Computed values

rhombohedral AsGaInSb [R3m, No. 160] | LDA | density of states within about 0.2 eV of the Fermi energy 0.115 states/eV per atom
beta-Cl2Mg | GW (G0W0@PBE) | theoretical E_gap 8.13 eV; vs expt.: Cl2Mg (R-3m): band gap = 9.2 eV
rhombohedral manganese sulfide MnS [R-3m, No. 166], -0.75% (0001) biaxial strain | PET-OMat-S (machine-learned potential) | volume per atom 15.2 Å3/atom; vs expt.: unstrained MnS (F-43m): volume = 21.95 Å³/atom (diffraction)
scandium tin sulfide Sc2Sn2S5, 2D sheet | PBEsol | ionization potential 5.57 eV
hexagonal vanadium niobium sulfide VNbS4 [P-6m2, No. 187] | PBE+D3(BJ) | unit-cell parameter a 3.229 Å | unit-cell edge length c 11.71 Å | density 4.276 g/cc | average nearest-neighbor distance ⟨d_NN⟩ 2.408 Å
monoclinic Mn2P2S3Se3 [Cm, No. 8], -1.5% (001) biaxial strain | rev-vdW-DF2 | unit-cell parameter a 6.072 Å | unit cell dimension b 10.53 Å | unit-cell edge length c 6.917 Å | density 3.971 g/cc | average nearest-neighbor distance ⟨d_NN⟩ 2.194 Å | shortest center-to-vertex distance in the P coordination polyhedron 2.043 Å
YOBiS2 [P4/nmm] | PBE+D3(BJ) | volume per atom 21.0 Å3/atom
monoclinic hafnium niobium selenide HfNbSe4 [C2/m, No. 12] | optB86b-vdW | density of states within about 0.2 eV of the Fermi energy 0.425 states/eV per atom
ferroelectric orthorhombic HfO2, -2% (001) biaxial strain | PBE | longest Hf bond length in the first coordination shell 2.215 Å | strain along the (001) plane normal 1.249 %
hexagonal SSeSn [P63mc, No. 186], +0.8% (0001) biaxial strain | LDA | theoretical E_gap 0.32 eV; vs expt.: SSeSn (alloy, P-3m1): band gap = 1.59 eV (nanostructure, diffuse reflectance)
orthorhombic AlAs2Ga2P [Imm2, No. 44] | PBE | theoretical E_g (direct) 1.071 eV
trigonal gallium aluminum nitride GaAl2N3 [P3m1, No. 156], -0.75% (10-10) biaxial strain | PBEsol (remark: doubtful) | directionally averaged hole effective mass (harmonic mean) 0.576 m0
Zr3SnS8 [Imm2], on the lattice of Mo3SnS8 | PBE+D3(BJ) | density of states within about 0.4 eV of the Fermi energy 0.292 states/eV per atom
trigonal Cd3HgSSeTe2 [P3m1, No. 156] | MACE-MPA-0 (machine-learned potential) | formation energy from the elements -0.45 eV/atom
trigonal ordered GaTe0.5Se0.5 [P-3m1, No. 164], uniaxial strain ∥ [1-100]: +1.5%, transverse dimensions constant | MACE-MPA-0+D3(BJ) (machine-learned potential) (remark: without LO-TO splitting) | top zone-centre optical mode 268 cm^-1
rhombohedral Al2NP [R3m, No. 160], -0.75% (0001) biaxial strain | PBE | energy relative to the unstrained structure 1.281 meV/atom | ⟨σ_∥⟩ (tension positive) -1.680 GPa